First-principles data

GGA-PBEsol run on (10-10) Zn6As3BrCl2 surface [P31m], 6.2 Å slab finished: calculated VBM–CBM gap = 1.45 eV
HSE06@PBE run on lanthanum tantalum oxide (LaTaO4) [P2/c], (010) facet, 5.7 Å slab finished: calculated VBM–CBM gap = 6.38 eV
r²SCAN run on YPb3 [Pm-3m], (111) surface, 14.1 Å film finished: calculated VBM–CBM gap = 0.00 eV; vs measured: bulk YPb3 (L1_2, Pm-3m): band gap = 0 eV (a metal, no gap)
HSE run on (010) Ga2AlSbAs2 surface [Imm2], 8.3 Å slab finished: calculated VBM–CBM gap = 1.41 eV
DFT-LDA run on (001) pyrite CuS2 surface, 11.5 Å slab finished: calculated VBM–CBM gap = 0.00 eV; vs measured: bulk CuS2 (Pa-3): band gap = 0 eV (a metal, no gap)
GGA-PBEsol run on (11-20) BaSrF2I2 surface [R-3m], 8.5 Å slab finished: calculated VBM–CBM gap = 3.26 eV
HSE06@PBE run on (11-20) Mg2SSe surface [P3m1], 10.4 Å slab finished: calculated VBM–CBM gap = 3.93 eV
GGA-PBEsol run on BaSrPb6 [Fm-3m] finished: calculated VBM–CBM gap = 0.00 eV
DFT-LDA run on indium gallium aluminum phosphide (InGa2Al3P6) [Cm] finished: calculated VBM–CBM gap = 1.33 eV
PBE+D3(BJ) run on niobium selenide (NbSe2) [P63/mmc], 2D slab, 1-layer finished: calculated VBM–CBM gap = 0.00 eV; vs measured: bulk NbSe2 (2H, P63/mmc): band gap = 0 eV (a metal, no gap)
B3LYP run on tetragonal zircon BiVO4 [I41/amd] finished: calculated VBM–CBM gap = 4.00 eV
GGA-PBEsol run on (11-20) GaAlAsSb surface [P3m1], 8.4 Å slab finished: calculated VBM–CBM gap = 1.16 eV
HSE06@PBE run on BiSb5Se2Te7 [Cm] finished: calculated VBM–CBM gap = 0.36 eV
LDA+SOC run on LaGa2 intermetallic [P6/mmm] finished: calculated VBM–CBM gap = 0.00 eV; vs measured: band gap = 0 eV (a metal, no gap)
optB86b-vdW run on (100) SiC surface [Ama2], 5.7 Å slab finished: calculated VBM–CBM gap = 0.00 eV; vs measured: bulk SiC (6H, P63mc): band gap = 3.0 eV (UV-Vis-NIR transmission)
HSE06@PBE run on tungsten molybdenum oxide (WMoO6) [Imma] finished: calculated VBM–CBM gap = 1.83 eV
GGA-PBE run on tantalum niobium vanadium nitride (Ta3NbV2N6) [P321] finished: calculated VBM–CBM gap = 0.00 eV
HSE06@PBE run on (110) Na4H3F surface [P4/mmm], 11.8 Å slab finished: calculated VBM–CBM gap = 4.30 eV
GGA-PBE run on HfZr2TiO8 [Cmmm], (010) surface, 6.8 Å film finished: calculated VBM–CBM gap = 3.43 eV
WC run on (10-10) In6AsP2Sb3 surface [P31m], 13.4 Å slab finished: calculated VBM–CBM gap = 0.47 eV
GGA-PBEsol run on sodium silver gold fluoride (NaAgAu2F8) [I422] (remark: doubtful) finished: calculated VBM–CBM gap = 1.30 eV
GGA-PBEsol run on Ag9Ga2Sn intermetallic [P-3m1] finished: calculated VBM–CBM gap = 0.00 eV
rev-vdW-DF2 run on Al3PAs2 [P3m1] finished: calculated VBM–CBM gap = 1.38 eV
HSE06@PBE run on Cs2AgInCl4F2 [I4/mmm] finished: calculated VBM–CBM gap = 2.87 eV
WC run on cubic CoGe finished: calculated VBM–CBM gap = 0.00 eV; vs measured: band gap = 0 eV (metallic, no gap)
HSE06@PBE run on mercury zinc selenide (HgZn3Se4) [Cm] finished: calculated VBM–CBM gap = 1.40 eV
DFT-LDA run on HfSSe [P3m1], sheet, 4 layers finished: calculated VBM–CBM gap = 0.47 eV
GGA-PBE run on In2Al4As3P3 [P3m1] finished: calculated VBM–CBM gap = 0.98 eV
WC run on (110) InSb-I surface, 13.7 Å slab finished: calculated VBM–CBM gap = 0.56 eV; vs measured: bulk InSb (zincblende, F-43m): band gap = 0.18 eV (298 K)
r²SCAN run on guanajuatite (Bi2Se3), (100) facet, 5.8 Å slab finished: calculated VBM–CBM gap = 1.30 eV; vs measured: bulk Bi2Se3 (tetradymite, R-3m): band gap = 0.27 eV (298 K)
GGA-PBE run on GaAl2PAs2 [Imm2] finished: calculated VBM–CBM gap = 1.48 eV
HSE run on As2Sb2Se3Te3 [Cm] (remark: doubtful: the step to a band edge, which was taken from another method's bands, may not hold here) finished: calculated VBM–CBM gap = 0.38 eV